Calculations on BeO (beryllium oxide) (Pm-3n, no. 223) (P = 5 GPa) with PBEsol yield a lowest Γ-point phonon frequency excluding acoustic modes (imaginary reported as negative) of 316.4 cm^-1, an average κ_L at 300 K of 70.48 W m-1 K-1 and a directionally averaged lattice thermal conductivity at 300 K without isotope scattering of 70.66 W m-1 K-1. When BeO (P63mc) at ambient pressure is measured, the thermal conductivity is 240 W/(m K) (99.5% pure ceramic).

With LDA, we obtain for LaNiSb (lanthanum nickel antimonide) (F-43m, no. 216) (constrained to the LuNiSb lattice) a largest local magnetic moment (spin contribution) of 0.000 Bohr magnetons.

Calculations on zinc-blende SZn with PET-OMat-S (machine-learned potential) yield an average κ_L at 300 K of 33.25 W m-1 K-1 and a directionally averaged lattice thermal conductivity at 300 K without isotope scattering of 37.21 W m-1 K-1. When it is measured, the thermal conductivity is 26.5 W/(m K) (zincblende, 273 K).

Calculations on In2Sb2S3Se3 (R3m) (+1% biaxial strain in the (0001) plane) with rVV10 yield a lowest Γ-point phonon frequency excluding acoustic modes (imaginary reported as negative) of 19.63 cm^-1.

With PBEsol, we obtain for Ag2AsCuTe4 (I-4, no. 82) (+2% (110) biaxial strain) a cell volume per atom of 29.3 Å3/atom.

With PBEsol, we obtain for intermetallic Hf5Co (P4/mmm, no. 123) an elastic constant C33 of 160.1 GPa, an elastic constant C44 of 60.18 GPa, a Poisson's ratio (Voigt–Reuss–Hill average) of 0.315, a v_L (polycrystal) of 3.775 km s⁻¹, a transverse acoustic velocity v_T in polycrystalline form of 1.961 km s⁻¹ and a Debye temperature from elastic constants of 243.7 K.

Calculations on VNi2Si2 (vanadium nickel silicide) (I4/mmm, no. 139) with BLYP yield a formation energy from the elements of -0.23 eV/atom.

Calculations on AgAlC4N4 (P-43m, no. 215) with PBEsol yield a lowest Γ-point phonon frequency excluding acoustic modes (imaginary reported as negative) of 45.38 cm^-1, an average high-frequency dielectric constant of 2.374, a long-wavelength index of refraction (isotropic average) of 1.541 and a birefringence Δn (n_e − n_o) of 0.000.

With HSE06, we obtain for Sc2Ni3Rh3B4 (scandium nickel rhodium boride) (Cmmm, no. 65) a bulk elastic modulus of 229 GPa.

Calculations on AlNSiTi (P63mc, no. 186) with SCAN+rVV10 yield a cell volume per atom of 12.0 Å3/atom.

With r2SCAN, we obtain for WIn2PO8 (Cmmm) a formation energy from the elements of -1.89 eV/atom.

Calculations on half-Heusler AuScSn (F-43m, no. 216) with PBEsol yield an average κ_L at 300 K of 11.31 W m-1 K-1 and a directionally averaged lattice thermal conductivity at 300 K without isotope scattering of 11.42 W m-1 K-1. When it is measured, the thermal conductivity is 11 W/(m K) (polycrystal, 295 K, less the electrons' part, flash diffusivity with Dulong-Petit heat capacity).

Calculations on CN5Ta5Ti (P3m1, no. 156) with PBEsol+DMFT yield a largest persistent d-electron local moment in the paramagnet of 0.242 Bohr magnetons, a largest instantaneous d-shell magnetic moment of 1.378 Bohr magnetons and a quasiparticle mass enhancement factor m*/m_b of 1.130.

With WC, we obtain for Ba2MgH6 (barium magnesium hydride) (P-3m1, no. 164) a cell volume per atom of 13.6 Å3/atom.

Calculations on AlIn3N3Sb (R3m, no. 160) with r2SCAN yield a formation energy from the elements of -0.16 eV/atom.

With HSE06, we obtain for intermetallic Mg2Sc2Ag3Zn (P-4m2, no. 115) a cell volume per atom of 18.9 Å3/atom.

Calculations on SrTl2O2 (strontium thallium oxide) (R-3m, no. 166) with rev-vdW-DF2 yield a bulk elastic modulus of 36 GPa.

With PET-OMat-S (machine-learned potential), we obtain for intermetallic YAuAg (Cmcm, no. 63) (remark: without LO-TO splitting) a highest Γ-point phonon frequency of 151 cm^-1.

Calculations on BN3Ti4 (Pm-3m, no. 221) (constrained to the Hf4BN3 lattice) with PET-OMAD-S (machine-learned potential) yield a lowest Γ-point phonon frequency excluding acoustic modes (imaginary reported as negative) of -68.09 cm^-1.

Calculations on Ti2Si (titanium silicide) (P4/nmm, no. 129) with LDA yield a cell volume per atom of 14.9 Å3/atom.

Calculations on MgC2 (C2/m) with GW (G0W0@r2SCAN) yield a theoretical bandgap energy of 4.06 eV.

Calculations on 3R-CuGaO2 (P = 10 GPa) with r2SCAN yield a volumetric change of -5.234 %.

With HSE06, we obtain for AlGaS2Se (Cm, no. 8) a theoretical bandgap energy of 3.00 eV.

With r2SCAN, we obtain for Ba2SrIn2P4 (barium strontium indium phosphide) (C2/m, no. 12) a theoretical bandgap energy of 0.75 eV.